Relaxed structures from a DFT study of interstitial Al in Si (Fd-3m)

They can include metastable forms, forms that only their symmetry keeps from distorting, and reference structures, such as a clean host or a free molecule. Many lattices were held, and may come from another functional.

A supercell with the defect (1 Al and 64 Si atoms, charge +2, net moment 1 μB), relaxed in r2SCAN:
65
Lattice="0 0 10.8796 0 -10.8796 0 10.8796 0 0" pbc="T T T"
Si 0.747 -10.268 0.749
Si 6.111 -10.215 0.696
Si 3.407 -7.465 0.696
Si 8.772 -7.413 0.749
Si 0.694 -4.752 0.696
Si 6.103 -4.744 0.673
Si 3.415 -2.056 0.673
Si 8.824 -2.048 0.696
Si 4.759 -8.84 2.041
Si 2.046 -6.113 2.048
Si 4.759 -3.4 2.048
Si 10.199 -3.4 2.041
Si 7.472 -0.687 2.048
Si 10.199 -8.84 2.081
Si 7.413 -6.054 2.108
Si 2.106 -0.747 2.108
Si 3.416 -10.191 3.418
Si 8.824 -10.215 3.409
Si 0.694 -7.465 3.409
Si 6.103 -7.489 3.418
Si 3.402 -4.757 3.404
Si 8.848 -4.744 3.417
Si 0.671 -2.057 3.418
Si 6.116 -2.043 3.404
Si 2.039 -8.84 4.761
Si 7.48 -8.84 4.761
Si 4.759 -6.113 4.761
Si 10.199 -6.121 4.761
Si 2.046 -3.4 4.761
Si 7.472 -3.4 4.761
Si 4.759 -0.687 4.761
Si 10.199 -0.68 4.761
Si 0.694 -10.215 6.113
Si 6.103 -10.192 6.105
Si 3.416 -7.489 6.105
Si 8.824 -7.465 6.113
Si 6.116 -4.757 6.118
Si 0.671 -4.744 6.105
Si 8.847 -2.057 6.105
Si 3.402 -2.043 6.118
Si 10.199 -8.84 7.442
Si 2.106 -6.053 7.415
Si 7.412 -0.747 7.415
Si 4.759 -8.84 7.482
Si 7.472 -6.114 7.474
Si 4.759 -3.4 7.474
Si 10.199 -3.4 7.482
Si 2.046 -0.687 7.474
Si 8.771 -10.268 8.773
Si 3.407 -10.215 8.826
Si 6.111 -7.465 8.826
Si 0.747 -7.412 8.773
Si 8.824 -4.752 8.826
Si 3.416 -4.744 8.85
Si 6.103 -2.057 8.85
Si 0.694 -2.048 8.826
Si 2.079 -8.84 10.201
Si 7.44 -8.84 10.201
Al 10.199 -8.84 10.2
Si 4.759 -6.121 10.201
Si 10.199 -6.081 10.201
Si 2.039 -3.4 10.201
Si 7.48 -3.4 10.201
Si 4.759 -0.68 10.201
Si 10.199 -0.72 10.201

A supercell with the defect (1 Al and 216 Si atoms, charge +2, net moment 1 μB), relaxed in r2SCAN:
217
Lattice="0 0 16.3194 0 -16.3194 0 16.3194 0 0" pbc="T T T"
Si 0.75 -15.709 0.748
Si 11.544 -15.657 0.696
Si 6.125 -15.641 0.68
Si 3.416 -12.904 0.696
Si 8.833 -12.918 0.681
Si 0.697 -10.184 0.696
Si 6.122 -10.196 0.683
Si 11.536 -10.176 0.67
Si 3.403 -7.478 0.683
Si 8.835 -7.475 0.679
Si 14.278 -7.473 0.681
Si 0.681 -4.765 0.68
Si 6.124 -4.764 0.678
Si 11.556 -4.762 0.682
Si 3.422 -2.062 0.67
Si 14.264 -2.056 0.695
Si 8.838 -2.043 0.682
Si 14.209 -12.849 0.75
Si 4.769 -14.283 2.042
Si 10.189 -14.275 2.042
Si 2.049 -11.551 2.049
Si 7.478 -11.557 2.043
Si 4.762 -8.836 2.041
Si 10.187 -8.827 2.048
Si 15.636 -8.829 2.042
Si 2.042 -6.12 2.042
Si 7.479 -6.119 2.043
Si 12.917 -6.118 2.043
Si 4.771 -3.41 2.046
Si 10.197 -3.402 2.041
Si 15.643 -3.409 2.042
Si 7.48 -0.682 2.042
Si 12.911 -0.689 2.048
Si 15.64 -14.28 2.085
Si 12.846 -11.486 2.113
Si 2.112 -0.752 2.115
Si 14.263 -15.657 3.415
Si 3.424 -15.63 3.423
Si 8.837 -15.643 3.403
Si 0.697 -12.903 3.415
Si 6.122 -12.917 3.403
Si 11.536 -12.929 3.423
Si 3.408 -10.192 3.408
Si 8.835 -10.197 3.402
Si 14.289 -10.176 3.423
Si 0.684 -7.477 3.403
Si 6.121 -7.478 3.401
Si 11.557 -7.475 3.402
Si 3.402 -4.764 3.401
Si 8.839 -4.761 3.401
Si 14.277 -4.762 3.403
Si 0.671 -2.064 3.423
Si 6.124 -2.042 3.401
Si 11.552 -2.048 3.407
Si 2.042 -14.282 4.769
Si 7.479 -14.279 4.761
Si 12.917 -14.275 4.77
Si 4.762 -11.558 4.763
Si 10.187 -11.551 4.772
Si 15.636 -11.557 4.77
Si 2.04 -8.837 4.763
Si 7.478 -8.837 4.763
Si 12.911 -8.827 4.772
Si 4.761 -6.12 4.762
Si 10.197 -6.117 4.763
Si 15.639 -6.119 4.761
Si 2.046 -3.411 4.771
Si 7.481 -3.401 4.762
Si 12.918 -3.402 4.763
Si 4.771 -0.686 4.771
Si 10.197 -0.68 4.762
Si 15.642 -0.682 4.769
Si 0.681 -15.64 6.125
Si 6.125 -15.64 6.124
Si 11.556 -15.643 6.122
Si 3.403 -12.917 6.122
Si 8.835 -12.92 6.124
Si 14.278 -12.918 6.126
Si 0.684 -10.196 6.122
Si 6.121 -10.198 6.121
Si 11.557 -10.197 6.124
Si 3.402 -7.479 6.121
Si 8.839 -7.479 6.121
Si 14.281 -7.475 6.124
Si 0.681 -4.765 6.124
Si 6.121 -4.761 6.12
Si 11.558 -4.761 6.121
Si 3.403 -2.043 6.123
Si 8.839 -2.042 6.121
Si 14.277 -2.043 6.122
Si 4.761 -14.279 7.479
Si 10.198 -14.279 7.48
Si 15.639 -14.279 7.48
Si 2.042 -11.557 7.479
Si 7.479 -11.556 7.48
Si 12.917 -11.557 7.482
Si 4.761 -8.837 7.479
Si 10.197 -8.837 7.482
Si 15.639 -8.838 7.48
Si 2.042 -6.119 7.48
Si 7.479 -6.119 7.48
Si 12.916 -6.119 7.48
Si 4.762 -3.401 7.481
Si 10.197 -3.401 7.479
Si 15.639 -3.401 7.479
Si 2.042 -0.682 7.48
Si 7.48 -0.681 7.48
Si 12.917 -0.682 7.479
Si 3.404 -15.643 8.836
Si 8.835 -15.64 8.834
Si 14.279 -15.641 8.834
Si 0.681 -12.919 8.834
Si 6.124 -12.921 8.835
Si 11.556 -12.917 8.837
Si 3.402 -10.198 8.835
Si 8.839 -10.198 8.839
Si 14.277 -10.196 8.838
Si 0.681 -7.475 8.835
Si 6.121 -7.479 8.839
Si 11.558 -7.479 8.839
Si 3.402 -4.762 8.837
Si 8.839 -4.761 8.838
Si 14.281 -4.764 8.835
Si 0.684 -2.044 8.836
Si 6.122 -2.042 8.837
Si 11.558 -2.042 8.835
Si 2.042 -14.276 10.19
Si 7.48 -14.279 10.198
Si 12.917 -14.283 10.19
Si 4.771 -11.553 10.189
Si 10.197 -11.558 10.197
Si 15.643 -11.557 10.19
Si 2.046 -8.828 10.188
Si 7.481 -8.837 10.198
Si 12.918 -8.837 10.197
Si 4.762 -6.118 10.198
Si 10.197 -6.121 10.198
Si 15.639 -6.12 10.198
Si 2.041 -3.403 10.196
Si 7.478 -3.402 10.198
Si 12.913 -3.411 10.189
Si 4.763 -0.681 10.196
Si 10.188 -0.686 10.188
Si 15.636 -0.682 10.19
Si 0.698 -15.657 11.544
Si 11.536 -15.631 11.536
Si 3.422 -12.93 11.537
Si 14.264 -12.904 11.543
Si 0.671 -10.176 11.536
Si 14.289 -2.062 11.537
Si 3.409 -2.049 11.55
Si 6.123 -15.643 11.556
Si 8.838 -12.917 11.556
Si 6.124 -10.198 11.557
Si 11.552 -10.192 11.551
Si 3.403 -7.477 11.557
Si 8.839 -7.479 11.558
Si 14.277 -7.478 11.556
Si 0.684 -4.763 11.555
Si 6.122 -4.762 11.557
Si 11.558 -4.764 11.557
Si 8.836 -2.043 11.557
Si 2.112 -11.484 12.847
Si 12.844 -0.752 12.847
Si 4.769 -14.276 12.917
Si 10.19 -14.282 12.917
Si 15.64 -14.28 12.876
Si 7.48 -11.557 12.917
Si 12.911 -11.551 12.91
Si 4.771 -8.828 12.913
Si 10.197 -8.837 12.919
Si 15.642 -8.83 12.917
Si 2.042 -6.119 12.917
Si 7.48 -6.12 12.918
Si 12.917 -6.12 12.917
Si 4.763 -3.403 12.918
Si 10.188 -3.411 12.913
Si 15.636 -3.409 12.917
Si 2.05 -0.69 12.909
Si 7.479 -0.682 12.917
Si 14.211 -15.709 14.209
Si 0.75 -12.851 14.209
Si 3.415 -15.657 14.261
Si 8.835 -15.64 14.278
Si 6.125 -12.919 14.278
Si 11.544 -12.903 14.262
Si 3.424 -10.176 14.288
Si 8.837 -10.196 14.276
Si 14.263 -10.184 14.262
Si 0.681 -7.475 14.278
Si 6.125 -7.475 14.279
Si 11.556 -7.477 14.276
Si 3.404 -4.763 14.275
Si 8.835 -4.765 14.279
Si 14.279 -4.765 14.278
Si 0.698 -2.055 14.261
Si 11.536 -2.064 14.288
Si 6.123 -2.044 14.275
Si 2.083 -14.28 15.639
Si 7.479 -14.279 15.639
Si 12.874 -14.28 15.639
Al 15.639 -14.279 15.64
Si 4.769 -11.557 15.636
Si 10.189 -11.557 15.643
Si 15.64 -11.514 15.639
Si 2.042 -8.83 15.636
Si 7.479 -8.838 15.64
Si 12.917 -8.829 15.643
Si 4.761 -6.12 15.64
Si 10.198 -6.119 15.64
Si 15.639 -6.119 15.639
Si 2.042 -3.409 15.642
Si 7.48 -3.401 15.64
Si 12.917 -3.409 15.636
Si 4.769 -0.682 15.642
Si 10.19 -0.682 15.636
Si 15.64 -0.723 15.639

A supercell with the defect (1 Al and 64 Si atoms, charge +2, net moment 1 μB), relaxed in HSE06 with r2SCAN's correction to the forces for the k-mesh:
65
Lattice="0 0 10.8634 0 -10.8634 0 10.8634 0 0" pbc="T T T"
Si 0.75 -10.255 0.748
Si 6.103 -10.2 0.692
Si 3.404 -7.454 0.693
Si 8.757 -7.399 0.748
Si 0.695 -4.745 0.692
Si 6.095 -4.737 0.668
Si 3.412 -2.054 0.669
Si 8.812 -2.045 0.693
Si 4.752 -8.825 2.036
Si 2.042 -6.102 2.044
Si 4.752 -3.394 2.044
Si 10.183 -3.393 2.036
Si 7.46 -0.684 2.044
Si 10.183 -8.825 2.078
Si 7.399 -6.041 2.106
Si 2.104 -0.746 2.106
Si 3.412 -10.175 3.41
Si 8.812 -10.2 3.401
Si 0.695 -7.454 3.401
Si 6.095 -7.478 3.41
Si 3.399 -4.75 3.396
Si 8.837 -4.737 3.41
Si 0.67 -2.054 3.41
Si 6.109 -2.041 3.396
Si 2.035 -8.825 4.754
Si 7.468 -8.825 4.753
Si 4.752 -6.103 4.753
Si 10.183 -6.11 4.753
Si 2.043 -3.393 4.753
Si 7.461 -3.394 4.753
Si 4.751 -0.685 4.753
Si 10.183 -0.677 4.754
Si 0.694 -10.2 6.101
Si 6.094 -10.176 6.092
Si 3.412 -7.478 6.093
Si 8.812 -7.454 6.101
Si 6.109 -4.75 6.106
Si 0.67 -4.736 6.092
Si 8.836 -2.054 6.092
Si 3.398 -2.04 6.106
Si 10.183 -8.825 7.429
Si 2.105 -6.04 7.4
Si 7.398 -0.746 7.4
Si 4.751 -8.825 7.47
Si 7.46 -6.102 7.463
Si 4.751 -3.393 7.462
Si 10.183 -3.393 7.47
Si 2.042 -0.684 7.463
Si 8.756 -10.256 8.754
Si 3.403 -10.2 8.81
Si 6.104 -7.454 8.81
Si 0.751 -7.398 8.754
Si 3.413 -4.736 8.835
Si 8.812 -4.745 8.81
Si 6.094 -2.054 8.835
Si 0.694 -2.045 8.81
Si 2.076 -8.825 10.185
Si 7.427 -8.825 10.185
Al 10.185 -8.827 10.182
Si 4.752 -6.11 10.185
Si 10.183 -6.069 10.185
Si 2.035 -3.393 10.185
Si 7.468 -3.394 10.185
Si 4.751 -0.677 10.185
Si 10.183 -0.718 10.185

A supercell with the defect (1 Al and 64 Si atoms, charge +2, net moment 1 μB), relaxed in PBEsol with r2SCAN's correction to the forces for the k-mesh:
65
Lattice="0 0 10.8716 0 -10.8716 0 10.8716 0 0" pbc="T T T"
Si 6.109 -10.206 0.692
Si 3.403 -7.46 0.693
Si 0.694 -4.749 0.692
Si 6.098 -4.739 0.667
Si 3.417 -2.058 0.665
Si 8.819 -2.044 0.693
Si 0.754 -10.266 0.754
Si 8.761 -7.402 0.751
Si 4.755 -8.831 2.036
Si 2.043 -6.106 2.046
Si 4.755 -3.396 2.047
Si 10.191 -3.395 2.036
Si 7.466 -0.683 2.046
Si 10.191 -8.832 2.076
Si 7.399 -6.04 2.113
Si 2.112 -0.752 2.11
Si 3.416 -10.181 3.414
Si 8.819 -10.206 3.403
Si 0.694 -7.46 3.403
Si 6.098 -7.486 3.414
Si 3.401 -4.754 3.399
Si 8.845 -4.739 3.414
Si 0.669 -2.057 3.414
Si 6.113 -2.041 3.399
Si 2.034 -8.832 4.756
Si 7.476 -8.832 4.757
Si 4.755 -6.106 4.757
Si 10.191 -6.117 4.757
Si 2.044 -3.396 4.756
Si 7.465 -3.396 4.757
Si 4.755 -0.685 4.756
Si 10.191 -0.675 4.756
Si 0.694 -10.207 6.108
Si 6.098 -10.182 6.096
Si 3.417 -7.488 6.095
Si 8.819 -7.46 6.109
Si 6.113 -4.754 6.111
Si 0.669 -4.739 6.096
Si 8.847 -2.058 6.095
Si 3.401 -2.042 6.11
Si 10.191 -8.832 7.44
Si 2.112 -6.042 7.4
Si 7.401 -0.753 7.4
Si 4.756 -8.832 7.478
Si 7.466 -6.107 7.469
Si 4.755 -3.396 7.467
Si 10.191 -3.397 7.478
Si 2.044 -0.685 7.468
Si 8.757 -10.267 8.758
Si 3.404 -10.207 8.817
Si 6.109 -7.46 8.818
Si 0.754 -7.398 8.758
Si 3.416 -4.739 8.843
Si 8.82 -4.75 8.818
Si 6.098 -2.057 8.843
Si 0.695 -2.045 8.817
Si 2.072 -8.832 10.192
Si 7.437 -8.832 10.192
Al 10.195 -8.836 10.187
Si 4.755 -6.117 10.193
Si 10.191 -6.077 10.193
Si 2.034 -3.396 10.192
Si 7.476 -3.395 10.193
Si 4.756 -0.675 10.192
Si 10.191 -0.713 10.192
